- Sc7Pd2Te2 in Imm2: PET-OMat-S (machine-learned potential) (remark: without LO-TO splitting) highest-frequency Γ mode without LO–TO splitting 245 cm⁻¹
- ScMgS$_2$ in R-3m: PBEsol (remark: without LO-TO splitting) highest-frequency Γ mode without LO–TO splitting 309 cm⁻¹
- GaAgZr in P6$_3$/mmc: PET-OMat-S (machine-learned potential) (remark: without LO-TO splitting) highest-frequency Γ mode without LO–TO splitting 205 cm⁻¹
- CuPt$_4$Cr$_3$ in P4/mmm: PBEsol (remark: not the ground state; without LO-TO splitting) highest-frequency Γ mode without LO–TO splitting 319 cm⁻¹
- carbon disulfide in Pnma, at 2 GPa: MACE-MPA-0+D3(BJ) (machine-learned potential) (remark: doubtful: it relaxed to a cell whose proportions differ from the given one's by over 8%; without LO-TO splitting) highest-frequency Γ mode without LO–TO splitting 1543 cm⁻¹; vs experiment: CS2 (Cmce) at ambient pressure: highest zone-centre phonon 1530 cm⁻¹ (ATR infrared)
- NbSiC$_2$ in R3m: rev-vdW-DF2 (remark: without LO-TO splitting) highest-frequency Γ mode without LO–TO splitting 855 cm⁻¹
- Co$_2$Zr$_8$N in C2/m: SevenNet-0 (machine-learned potential) (remark: without LO-TO splitting) highest-frequency Γ mode without LO–TO splitting 474 cm⁻¹
- CsGeBiCl$_6$ in P312: HISS (remark: without LO-TO splitting) highest-frequency Γ mode without LO–TO splitting 253 cm⁻¹
- Cu$_2$Nb in Immm: PBEsol (remark: without LO-TO splitting) highest-frequency Γ mode without LO–TO splitting 232 cm⁻¹
- In$_2$ZnCa$_2$ in C2/m: PBEsol (remark: without LO-TO splitting) highest-frequency Γ mode without LO–TO splitting 185 cm⁻¹
- Pb6CdS7 in I4/mmm: PET-OMat-S (machine-learned potential) (remark: without LO-TO splitting) highest-frequency Γ mode without LO–TO splitting 273 cm⁻¹
- SnIr$_2$Mn in Fm-3m: MACE-MPA-0 (machine-learned potential) (remark: without LO-TO splitting) highest-frequency Γ mode without LO–TO splitting 199 cm⁻¹
- ZnCdHgSe$_3$ in Imm2: PBEsol (remark: without LO-TO splitting) highest-frequency Γ mode without LO–TO splitting 202 cm⁻¹
- Al$_2$Ag$_5$ in P-1: PET-OMat-S (machine-learned potential) (remark: without LO-TO splitting) highest-frequency Γ mode without LO–TO splitting 234 cm⁻¹
- lanthanum disilicate in P2$_1$: r2SCAN (remark: without LO-TO splitting) highest-frequency Γ mode without LO–TO splitting 952 cm⁻¹
- Yb2NiPdSb2 in P-4m2: SevenNet-l3i5 (machine-learned potential) (remark: without LO-TO splitting) highest-frequency Γ mode without LO–TO splitting 131 cm⁻¹
- Pd$_5$PtCo in R3m: MACE-MPA-0 (machine-learned potential) (remark: without LO-TO splitting) highest-frequency Γ mode without LO–TO splitting 234 cm⁻¹
- Sn$_3$Mg$_4$S$_7$ in Imm2: PBEsol (remark: without LO-TO splitting) highest-frequency Γ mode without LO–TO splitting 321 cm⁻¹
- NiPtBa$_4$ in C2/m: PBEsol (remark: without LO-TO splitting) highest-frequency Γ mode without LO–TO splitting 111 cm⁻¹
- ordered Mg$_{0.5}$Zn$_{1.5}$LaAl$_2$ in P-4m2: HSE06 (remark: without LO-TO splitting) highest-frequency Γ mode without LO–TO splitting 326 cm⁻¹
- C$_4$H$_{12}$CuN$_2$O$_6$ in C2/c: rVV10 (remark: without LO-TO splitting) highest-frequency Γ mode without LO–TO splitting 3379 cm⁻¹
- BaPbPCl in R3m: PET-MAD-S 1.6 (machine-learned potential) (remark: without LO-TO splitting) highest-frequency Γ mode without LO–TO splitting 251 cm⁻¹
- PbBi3Fe3TiO12 in R3: MACE-MPA-0 (machine-learned potential) (remark: without LO-TO splitting) highest-frequency Γ mode without LO–TO splitting 688 cm⁻¹
- Ti3Pt in Pm-3m: SevenNet-l3i5 (machine-learned potential) (remark: without LO-TO splitting) highest-frequency Γ mode without LO–TO splitting 145 cm⁻¹